wurtzite aluminum antimonide
functional: AM05
average volume per atom: 29.7 Å3/atom
experiment: AlSb (F-43m): volume 28.86 Å³/atom (diffraction)